DFT results

## Au in Im3̄m
PBE results
V/N: 17.9 Å³/atom
measured: Au (Fm-3m): volume = 16.88 Å³/atom (293 K, diffraction)

## Bi8Se9 in R-3m
GFN1-xTB (tight binding) results
Hill-averaged shear modulus GH: 18.55 GPa
E_VRH: 49.89 GPa
elastic constant C11: 90.31 GPa
elastic constant C12: 40.35 GPa
elastic constant C13: 42.11 GPa
elastic constant C33: 60.59 GPa

## Ag₅CuSn₂ in Pm
PBE results
a: 5.150 Å
cell length b: 4.809 Å
unit cell dimension c: 6.029 Å
crystal density: 9.345 g/cm3
average distance from each atom to its closest neighbor: 2.910 Å
angle β between the conventional lattice vectors a and c: 90.26 degrees

## CoNi₃Ge₈ in P4/mmm
SevenNet-l3i5 (machine-learned potential) results
formation enthalpy: -0.20 eV/atom

## RbKAu₆S₄ in Cm
PBEsol results
remark: doubtful: it includes the strain energy of another functional's geometry
formation enthalpy: -0.24 eV/atom

## Co₃Cu₂ in C2/m
PBEsol results
magnetic moment: 0.97 μB/atom

## NbTa₂CN₂ in P6̄m2
r2SCAN results
mean density of states in a window of roughly ±0.2 eV centred on EF: 0.387 states/eV per atom

## Pb₂ZrTiO₆ in Pmm2, +1% (010) biaxial strain
PBEsol results
elastic strain energy: 1.582 meV/atom
average in-plane stress (σxx + σyy)/2 (tensile > 0): 1.816 GPa

## Ti8CN3 in P2/m, +4.5% uniaxial strain along [010]
GFN1-xTB (tight binding) results
remark: doubtful: it relaxed to a cell whose proportions differ from the given one's by over 8%
elastic strain energy: 15.94 meV/atom
axial stress under uniaxial loading (tensile positive): 8.480 GPa

## YSc₂N₃ in C2/m, +1.5% (001) biaxial strain
r2SCAN results
V/N: 12.8 Å³/atom

## Si5Ge3 in P-43m, at 1 GPa
r2SCAN results
remark: without LO-TO splitting
ω_max(Γ): 480 cm-1

## HfSnCl₈ in P2
LDA results
formation enthalpy: -1.56 eV/atom

## Pt3Cu3SnSb in Pmm2
PBE results
formation enthalpy: -0.16 eV/atom

## MgZnO₂ in P3m1, +2% (0001) biaxial strain
PBE results
lowest optical phonon frequency at Γ (imaginary shown as negative): 136.8 cm-1
mean high-frequency relative permittivity: 3.825

## InGa2AlP4 in Pm, -2% uniaxial strain along [001]
PBE results
a: 6.534 Å
cell length b: 3.986 Å
unit cell dimension c: 6.733 Å
crystal density: 3.837 g/cm3
average distance from each atom to its closest neighbor: 2.389 Å
d_min(Ga–first shell): 2.336 Å

## TiN in Fm3̄m, cell parameters taken from InN
PBEsol results
average distance from each atom to its closest neighbor: 2.327 Å
mean bond length between the Ti site and its 6 nearest neighbours: 2.327 Å

## Zn₃NiBr₈, two-dimensional (2D) nanosheet
PBEsol results
largest local spin magnetic moment μ_spin: 1.348 μ_B

## Ba₂ZrSnO₆ in P4/mmm, +1.2% (001) biaxial strain
rigid-ion Morse (force field) results
V/N: 14.7 Å³/atom

## Ge₃Si₃N₈ in P6̄, ε_[11̄00] = +1.5%, uniaxial
PET-OMat-S (machine-learned potential) results
V/N: 11.7 Å³/atom

## Sc₂CoFeO₆ in R3
RPBE results
mean density of states in a window of roughly ±0.2 eV centred on EF: 0.438 states/eV per atom
spin polarization near the Fermi level: 88.95 %
largest local spin magnetic moment μ_spin: 3.137 μ_B

## 2H-SiC in P6₃mc, initial structure: wurtzite
WC results
remark: doubtful: it includes the strain energy of another functional's geometry
ΔE relative to P63mc (form 1): 3.06 meV/atom

## TaNb₃As₂Bi₂ in Cm, -3% (010) biaxial strain
PBE results
theoretical band gap: 0.00 eV

## Si₇C₆Ge in R3m
LDA results
remark: doubtful: it includes the strain energy of another functional's geometry
formation enthalpy: -0.09 eV/atom

## GaAlNP in P3m1, -3% biaxial strain in (0001), no Poisson relaxation
PET-OMat-S+D3(BJ) (machine-learned potential) results
lowest optical phonon frequency at Γ (imaginary shown as negative): 57.41 cm-1

## GaAlSb₂ in R3m, -1.2% (0001) biaxial strain
PET-OMAD-S (machine-learned potential) results
elastic strain energy: 2.857 meV/atom
average in-plane stress (σxx + σyy)/2 (tensile > 0): -1.359 GPa

## W₂IrPt in Pmm2, -0.75% (100) biaxial strain
r2SCAN results
V/N: 15.0 Å³/atom

## CdHgSSe in R3m
MACE-MPA-0+D3(BJ) (machine-learned potential) results
Hill-averaged shear modulus GH: 10.48 GPa
E_VRH: 29.39 GPa
elastic constant C11: 69.09 GPa
elastic constant C12: 41.76 GPa
elastic constant C13: 38.39 GPa
elastic constant C33: 73.11 GPa

## Ba₄GaTaO₈ in C2/m, ε_[100] = +2.4%, uniaxial
PBE results
first-shell Ba bond distance (max.): 3.013 Å
mean transverse strain ε_trans: -0.690 %

## PbCdSe2 in R-3m, on the lattice of PbHgSe2
r2SCAN results
theoretical direct gap Eg,dir: 1.079 eV

## InGaS₂, two-dimensional (2D) nanosheet, cell parameters taken from InGaSe₂
revTPSS results
remark: doubtful
electron affinity (EA): 4.98 eV

## Eu₂STe in P4/mmm, ε_[001] = +1%, uniaxial
PBE results
mean Fermi velocity ⟨vF⟩: 1.277 10⁵ m/s
largest local spin magnetic moment μ_spin: 6.606 μ_B
elastic strain energy: 0.725 meV/atom
axial stress under uniaxial loading (tensile positive): 0.989 GPa

## γ-TiCu in P4/nmm, +0.75% uniaxial strain along [110]
revTPSS results
mean density of states in a window of roughly ±0.2 eV centred on EF: 0.616 states/eV per atom
mean Fermi velocity ⟨vF⟩: 3.777 10⁵ m/s